Crystal & Symmetry & System & Theory & Remark & Result & expt. \\
\hline
VMoSi2Ge2 & Cm & - & PBEsol & - & density of states within about 0.4 eV of the Fermi energy 0.352 states/eV per atom; Hill shear modulus 144.7 GPa; Young's modulus (Voigt–Reuss–Hill average) 342.7 GPa; highest Γ-point phonon frequency of the simulation cell 355.4 1/cm; E$_{mix}$ (ref. VMoSi$_4$ and VMoGe$_4$, both C2/m) 26.67 meV/atom; polycrystalline Poisson's ratio ν (Hill average) 0.184 & - \\
TiSiC2 & P-4m2 & +2% uniaxial strain along [001] & MACE-MPA-0 (machine-learned potential) & - & wavenumber of the lowest-lying optical phonon at the Brillouin zone centre (negative if imaginary) 112.8 1/cm & - \\
RuPdZn$_2$ & #225 & - & HISS & - & calculated electronic band gap 0.0 eV & - \\
HfMoGe & #62 & under biaxial strain of +1.5% in the (100) plane & WC & - & density of states within about 0.4 eV of the Fermi energy 0.484 states/eV per atom & - \\
Li$_2$PdAl & #216 & in the Li$_2$AgAl lattice & r2SCAN+SOC & - & calculated electronic band gap 0.0 eV & - \\
ScZr$_3$N$_4$ & #65 & - & PBEsol & - & electron-phonon resistivity at 300 K 13 micro-ohm cm & - \\
Ga$_3$AlN$_2$SbP & #8 & - & PBEsol & - & bulk modulus B$_0$ 96 GPa & - \\
Mg2Cd2STe3 & Cm & - & optB88-vdW & - & harmonic mean of the directional hole effective masses 0.314 mₑ & - \\
VMoNi$_{10}$ & #2 & - & r²SCAN & - & calculated electronic band gap 0.0 eV & - \\
InGa$_3$NP$_2$As & #25 & under biaxial strain of +3% in the (001) plane & r²SCAN & - & total energy per atom referenced to zero strain 14.30 meV/atom; average of the two in-plane principal stresses (tension taken as positive) 3.786 GPa & - \\
CoNi5 & P4/mmm & - & mBEEF & doubtful: it includes the strain energy of another functional's geometry & formation energy from the elements 0.0 eV per atom & - \\
AgF & #194 & under biaxial strain of -1.2% in the (0001) plane & LDA & doubtful: it relaxed to a cell whose proportions differ from the given one's by over 8% & cell volume per atom 13 Å³ per atom & unstrained AgF (Fm-3m): volume 14.89 Å³/atom (diffraction) \\
LaPtSb & #216 & - & optB88-vdW & - & Hill shear modulus 29.34 GPa; Young's modulus (Voigt–Reuss–Hill average) 78.80 GPa; C11 142.6 GPa; C12 54.19 GPa; C44 22.17 GPa; polycrystalline Poisson's ratio ν (Hill average) 0.343 & - \\
MnIr8 & I4/mmm & - & PBEsol & - & cell volume per atom 14 Å³ per atom & - \\
Nb$_2$RuNiSn$_2$ & #122 & - & PBEsol+DMFT & - & largest screened d-shell local moment in the paramagnetic phase 0.037 μ_B; largest instantaneous d-electron local moment 1.744 μ_B & - \\
NbCoAg & #194 & - & PBEsol & - & density of states within about 0.2 eV of the Fermi energy 1.312 states/eV per atom; spin polarization ratio near the Fermi energy -45.49 %; maximum local spin moment 1.135 μ_B & - \\